First-principles data

Within MACE-MPA-0 (machine-learned potential), titanium copper boride (TiCuB) (Cmcm) (-1.5% biaxial strain parallel to (001)) (remark: without LO-TO splitting) is found to have an ω_max(Γ) of 714 cm⁻¹.

Within BLYP, PBiO5 (C2/c) is found to have a theoretical minimum direct energy gap of 1.209 eV.

SrCu2SiS3Se (P1) (+1.6% biaxial strain parallel to (001)) was studied in r2SCAN, where its min. optical phonon freq. at Γ (imag. as negative) equals 49.95 cm⁻¹, its average ε∞ equals 5.944 and its direction-averaged n(0) equals 2.438.

lanthanum gallium selenide (LaGaSe2) (Pmn2_1) was studied in TM, where its ΔHf equals -1.4 eV/atom.

Within r2SCAN, CaF2-type PtGa2 (-1% uniaxial deformation along [001]) is found to have an electron-phonon resistivity at 300 K of 11 μΩ·cm. In the lab, unstrained PtGa2 (Fm-3m) shows a resistivity of 19.05 μΩ cm (single crystal, 293 K, four-probe).

copper gallium tin telluride (CuGaSnTe4) (I-4) was studied in r2SCAN (remark: without LO-TO splitting), where its ω_max(Γ) equals 199 cm⁻¹.

Within PBEsol, cesium actinium selenide (CsAcSe2) (P6_3/mmc) ((11-20)-plane biaxial strain: +1.6%, cell clamped out of plane) (remark: without LO-TO splitting) is found to have an ω_max(Γ) of 160 cm⁻¹.

Within HSE06+D3(BJ), HfSn2S4Se2 (Cm) is found to have a ΔHf of -0.9 eV/atom.

Hg6Se4TeS (Cm) was studied in LDA, where its theoretical E_gap equals 0.0 eV.

Within r2SCAN, Fe2TaGe (Fm-3m) is found to have a ΔHf of 0.0 eV/atom.

Within PBEsol, cesium palladium platinum selenide (Cs2Pd2PtSe4) (Fmmm) is found to have a ΔHf of -0.7 eV/atom.

Zr2CN (P4mm) was studied in SCAN (remark: doubtful: it includes the strain energy of another functional's geometry), where its ΔHf equals -1.6 eV/atom.

Within GW (G₀W₀@r2SCAN), InAl4PAs4 (R3m) (+3% biaxial strain parallel to (0001)) is found to have a theoretical minimum direct energy gap of 1.736 eV.

Within LDA, SrNbNO2 (P4mm) (lattice fixed to that of BaNbNO2) is found to have a theoretical minimum direct energy gap of 0.946 eV. In the lab, unstrained SrNbNO2 (perovskite, I4/mcm) shows a band gap of 1.8 eV (powder, UV-vis diffuse reflectance spectroscopy).

sodium niobium oxide (NaNbO2) (P6_3/mmc) was studied in PBEsol, where its highest Gamma-point phonon wavenumber of the calculated cell equals 685.0 cm⁻¹.

Within PBEsol, SrCaAlGa (F-43m) is found to have a ΔHf of -0.3 eV/atom.

2H-WSe2 (P6_3/mmc) (-3% uniaxial deformation along [11-20]) was studied in rev-vdW-DF2, where its min. optical phonon freq. at Γ (imag. as negative) equals 22.85 cm⁻¹, its directionally averaged lattice thermal conductivity κL at 300 K equals 36.78 W/m-K, its basal-plane (⊥ c) lattice thermal conductivity at T = 300 K equals 54.07 W/m-K, its κph ∥ c at 300 K equals 2.186 W/m-K and its isotropic average of the lattice thermal conductivity tensor at 300 K in the absence of isotopic disorder equals 39.73 W/m-K. Experimentally, unstrained WSe2 (P63/mmc) has a thermal conductivity of 40 W/(m K) (in the basal plane, 295 K, time-domain thermoreflectance) and a thermal conductivity of 2.2 W/(m K) (along c, 295 K, time-domain thermoreflectance).

Within rev-vdW-DF2, Ir2CoAl4 (R-3m) is found to have a mean density of states in a window of roughly ±0.2 eV centred on EF of 0.545 states/eV per atom.

Within HSE06, intermetallic Pd3Mg (R-3m) is found to have a theoretical E_gap of 0.0 eV.

Within r2SCAN+D3(BJ)-ATM, vanadium zinc nitride (V2ZnN) (R-3m) (lattice fixed to that of Ti2ZnN) is found to have a mean density of states in a window of roughly ±0.2 eV centred on EF of 0.634 states/eV per atom and a mean magnitude of the group velocity on the Fermi surface of 2.993 10⁵ m/s.

Within WC, InTeS (Cmcm) (at a pressure of 1.5 GPa) is found to have a mean density of states in a window of roughly ±0.2 eV centred on EF of 0.234 states/eV per atom.

magnesium vanadium oxide (MgV2O6) (C2/m) was studied in r2SCAN (remark: doubtful: this method may have relaxed the cell to another structure than the given one), where its static dielectric constant equals 11.

Within HSE06+D3, SiH3Br (Cmc2_1) (at a pressure of 1 GPa) is found to have a maximum distance from Br to its first-shell neighbors of 2.240 Å and a ΔV/V of -11.81 %.

Within r2SCAN, Hf3Mg2 (R-3m) is found to have a mean density of states in a window of roughly ±0.2 eV centred on EF of 1.121 states/eV per atom.

ilmenite-type ZnSiO3 (R-3) was studied in HSE06, where its unit-cell parameter a equals 4.744 Å, its c-axis lattice parameter equals 13.81 Å, its density equals 5.236 g/cm^3, its mean nearest-neighbour (NN) spacing equals 1.811 Å and its mean interatomic distance between silicon and its 6 nearest neighbouring atoms equals 1.788 Å. Measurements on it find a = 4.746, c = 13.757 Å (ilmenite) and a density of 5.253 g/cm³ (ilmenite, X-ray density, powder X-ray diffraction).

Pb3Si5 (Cm) was studied in LDA, where its Voigt–Reuss–Hill shear modulus equals 39.47 GPa, its Young's modulus (Voigt–Reuss–Hill average) equals 97.94 GPa, its highest Gamma-point phonon wavenumber of the calculated cell equals 483.0 cm⁻¹, its Poisson's ratio (Voigt–Reuss–Hill average) equals 0.241, its longitudinal sound velocity vl (polycrystalline) equals 4.290 km/s and its transverse elastic wave velocity in the polycrystal equals 2.507 km/s.

intermetallic Zr3NbPd4Ga4 (Cm) was studied in PBEsol, where its cell volume per atom equals 16 Å^3/atom.

Within BLYP+SOC, cobalt silicide (CoSi2) (I4/mcm) is found to have a mean density of states in a window of roughly ±0.2 eV centred on EF of 0.335 states/eV per atom.

ordered Sc0.5Ga0.5N (R-3m) (+1.6% uniaxial deformation along [11-20]) was studied in evGW0@r2SCAN, where its theoretical minimum direct energy gap equals 4.179 eV.

intermetallic PdIn (R-3m) was studied in HSEsol, where its mean density of states in a window of roughly ±0.4 eV centred on EF equals 0.269 states/eV per atom.

ordered Sn0.75Ge0.25O2 (R-3) was studied in r2SCAN, where its cell volume per atom equals 10 Å^3/atom.

Within rVV10, ScInSb2S6 (R3m) (+3% biaxial strain parallel to (0001)) is found to have a theoretical E_gap of 0.5 eV.